DFT results

| compound | symmetry | system | functional | remark | result | measured |
|---|---|---|---|---|---|---|
| TaVP2O10 | P4mm | - | DFT (r2SCAN) | - | hole effective mass (harmonic mean over directions) 1.759 mₑ; Hill-averaged shear modulus G_H 59.84 GPa; aggregate Young's modulus Y (VRH) 151.4 GPa; ν (Hill average) 0.265; longitudinal wave velocity of the polycrystalline aggregate 6.347 km s⁻¹; transverse acoustic velocity v_T in polycrystalline form 3.591 km s⁻¹ | - |
| MgMnAu2 | Fm-3m, No. 225 | - | DFT (r2SCAN) | - | lattice parameter a 6.469 angstrom; mass density 11.61 g/cm³; average nearest-neighbor distance ⟨d_NN⟩ 2.801 angstrom; minimum nearest-neighbour distance 2.801 angstrom | - |
| Ti6W3CoNi2 | Cmmm | - | DFT (r2SCAN) | doubtful: the cells may be in different spin or electronic states, so their differences needn't come from the stated change | bulk modulus B_0 185 GPa | - |
| Au3Cu2 | C2/m, No. 12 | - | DFT (r2SCAN) | - | electronic density of states near the Fermi level (within about 0.2 eV) 0.268 states/eV per atom | - |
| BaAg2SnSe3Te | P1, No. 1 | Zn at the Ag position (Zn_Ag) (site 1 of 2), on 1 of 8 sublattice sites | SCAN+rVV10 | - | calculated energy gap between occupied and unoccupied states 0.000 eV | - |
| MoSeTe | Pnnm | - | r2SCAN+D3(BJ) | - | cell volume per atom 23.0 Å³ per atom | - |
| InI2 | - | (001) film, about 11 Å thick | DFT (r2SCAN) | - | E_vac − E_CBM 3.99 eV | - |
| Pt3Cu4 | R3 | - | rev-vdW-DF2 | - | electronic density of states near the Fermi level (within about 0.4 eV) 0.740 states/eV per atom | - |
| CrTi3C2N2 | P4mm, No. 99 | B at the C position (B_C) (next to 1 Cr and 5 Ti), on 1 of 8 sublattice sites | hybrid DFT (HSE06) | doubtful: the cell isn't fully relaxed | substitution energy 1.02 eV | - |
| La6NiSn2 | Fm-3m, No. 225 | Zn at the Ni position (Zn_Ni), on 1 of 4 sublattice sites | HISS | - | electronic density of states near the Fermi level (within about 0.4 eV) 0.842 states/eV per atom | - |
| ordered Mg2Al1.5Ga0.5S5 | Cm, No. 8 | - | r2SCAN+D3(BJ) | - | hole effective mass (harmonic mean over directions) 0.858 mₑ; enthalpy of mixing ΔH_mix from the P-3m1 end members Mg2Ga2S5 and Mg2Al2S5 0.166 meV/atom | - |
| Sr4Ti3O10 | I4/mmm | Br substituting for O (site 1 of 4), 10% Br | DSH | doubtful | calculated widest DOS gap near the Fermi level E_F 4.057 eV | Sr4Ti3O10 (I4/mmm): band gap 3.39 eV (film, 49.3 nm, in the basal plane, ellipsometry and reflectivity) |
| lanthanum platinum borocarbide (LaPt2B2C) | I4/mmm, No. 139 | N at the C position (N_C), on 1 of 5 sublattice sites | DFT (r2SCAN) | - | substitution energy -1.73 eV | - |
| Ga3As2Sb | R3, No. 146 | - | hybrid DFT (HSE06) | - | calculated widest DOS gap near the Fermi level E_F 0.459 eV; calculated energy gap between occupied and unoccupied states 0.459 eV | - |
| HgAsP | - | film, in (11-20) orientation,, film thickness ~9 Å, plane indexed on the ordered lattice, Bi replacing the outermost P atoms | hybrid DFT (HSE06) | - | E_vac − E_CBM 4.06 eV | - |
| BaNb4O6 | Cmmm, No. 65 | C at the O position (C_O) (4-fold site), on 1 of 18 sublattice sites | hybrid DFT (HSE06) | - | electronic density of states near the Fermi level (within about 0.4 eV) 0.203 states/eV per atom | - |